First-principles data

YSiTe3, Si_Te (q = 0) center in a sheet, 40-atom cell, from the pure elements / PBEsol / defect formation energy 3.2 eV
LaZnSi (P-6m2), (11-20) surface, 23.0 Å film / AM05 / density of states within about 0.2 eV of the Fermi level 0.815 states/eV per atom
orthorhombic CaCu2GaGe(010) slab (Imm2), 12.2 Å film / HSE06 / work function 3.7 eV
MnFe3Co, (010) slab, about 8 Å thick (on the ordered crystal's own axes) / r2SCAN / net moment 2.7 μB per atom
Ba2LaCo2TaO8 (P4/mmm), neutral Co vacancy, 28-atom cell / PBEsol / density of states within about 0.4 eV of the Fermi level 0.358 states/eV per atom / spin polarisation near the Fermi level -83.40 % / net spin moment of the cell 7.299 μB / largest spin moment on one atom 2.263 μB
tetragonal Tl2HgSnTe4 (I-42m) / HSE06 / volume 34 Å³ per atom [lab value: volume 31.54 Å³/atom (175 K, diffraction)]
monoclinic RbGaP (C2/m) / SevenNet-l3i5 (machine-learned potential) / lowest optical phonon at the zone centre (negative if imaginary) 48.47 cm⁻¹
tetragonal Cu2Sn (P4/nmm), Ga_Sn center, 1 in 8 / PET-OMAD-S (machine-learned potential) / substitution energy 0.1 eV